Calculated properties

1. FeGeSe2 (space group Aem2): r2SCAN meta-GGA calculated minimum direct band gap 0.62 eV
2. MgHg2ZnS4 (space group Pmn2_1): HSE06 hybrid DFT calculated minimum direct band gap 1.90 eV
3. cubic Na3PS4: HSE06 hybrid DFT calculated minimum direct band gap 3.39 eV [experimental value: Na3PS4 (P-421c): band gap 4.05 eV (powder, UV-vis diffuse reflectance)]
4. KNbO2 (space group P-6m2): HSE06 hybrid DFT calculated minimum direct band gap 2.30 eV
5. Cs2SbI5 (space group P4/mmm): HSE06 hybrid DFT calculated minimum direct band gap 0.63 eV
6. K2BrClF2 (space group I4mm): HSE06 hybrid DFT calculated minimum direct band gap 4.64 eV
7. Ba2AuN (space group P-3m1): r2SCAN+rVV10 calculated minimum direct band gap 0.53 eV
8. Tl2SeBr4Cl2 (space group I4/mmm): HSE06 hybrid DFT calculated minimum direct band gap 2.70 eV, calculated E_gap with SO coupling 2.36 eV
9. KBiF4 (space group Pmmn): HSE06 hybrid DFT calculated minimum direct band gap 6.61 eV
10. BiI2Cl (space group C2/m): HSE06 hybrid DFT calculated minimum direct band gap 2.52 eV
11. Si5B2O13 (space group C2): r2SCAN+rVV10 calculated minimum direct band gap 6.50 eV
12. Mg2CdAs2 (space group I-42d): HSE06 hybrid DFT calculated minimum direct band gap 1.36 eV